Computed values

| crystal | symmetry | functional | result | experiment |
|---|---|---|---|---|
| beta-MnO2 | P42/mnm | DFT-r2SCAN | largest local spin magnetic moment μ_spin 2.376 Bohr magnetons | ordered moment 2.34 μB (rutile, for Mn, neutron scattering) |
| trigonal LiMo3S6 | #164 | PBE+D3(BJ) | calculated band-gap energy 0.00 eV | - |